* Mo$_3$S$_2$Te$_4$ in P3m1, 4.5 GPa: r²SCAN+D3(BJ) relative change in volume ΔV/V$_0$ -8.015 %
* Al$_3$GaSbPAs$_2$ in Imm2, ordered Imm2 structure with 100% unlike-atom pairs: BEEF-vdW (remark: doubtful: it includes the strain energy of another functional's geometry) enthalpy of formation -0.36 eV atom⁻¹
* Mn$_2$N in Pnnm, (001) plane strained biaxially by +2%, remaining dimensions unchanged: GGA-PBEsol total magnetic moment per atom 1.28 Bohr magnetons per atom
* Au$_5$Ir$_4$ in I4/mmm: r2SCAN meta-GGA electronic density of states near the Fermi level (within about 0.2 eV) 0.744 states/eV per atom
* Al$_3$Zr$_2$ in Fdd2, -3% biaxial strain parallel to (001): HSE06 hybrid DFT electronic density of states near the Fermi level (within about 0.2 eV) 0.382 states/eV per atom
* Li$_3$PSSe$_3$ in Cm: GGA-PBEsol mean Li-site bond distance (CN = 4) 2.522 angstrom
* LuCaNaH$_6$ in P$\bar{6}$: PBEsol+D3(BJ) (remark: doubtful) conduction-band effective mass 1.04 m₀
* AlNi$_7$Ge$_2$ in I4/mmm: MS0 electronic density of states near the Fermi level (within about 0.2 eV) 0.560 states/eV per atom
* C$_{15}$H$_7$Cl$_2$N$_4$O$_2$ in P2$_1$/c: r²SCAN+D3(BJ) hole eff. mass (directional harmonic avg.) 1.194 m₀
* Al$_2$In$_4$Y$_3$ in C2/m: HSE06 hybrid DFT electronic density of states near the Fermi level (within about 0.2 eV) 0.289 states/eV per atom
* ZrGeO$_4$ in I4$_1$/amd: GGA-PBEsol cell volume per atom 11.7 Å³/atom [expt.: ZrGeO4 (I41/a): volume = 10.41 Å³/atom (diffraction)]
* C$_{12}$H$_{12}$Br$_4$CuN$_2$ in P$\bar{1}$: r²SCAN+D3(BJ) ρ 2.518 g/cm^3, mean nearest-neighbour distance 1.314 angstrom, a-axis length 6.754 angstrom, lattice parameter b 7.501 angstrom, length of lattice vector c 8.389 angstrom, mean Br-site bond distance (CN = 3) 2.569 angstrom [expt.: a = 6.244, b = 7.459, c = 9.59 Å (single crystal, 120 K, single-crystal X-ray diffraction, on the paper's own axes)]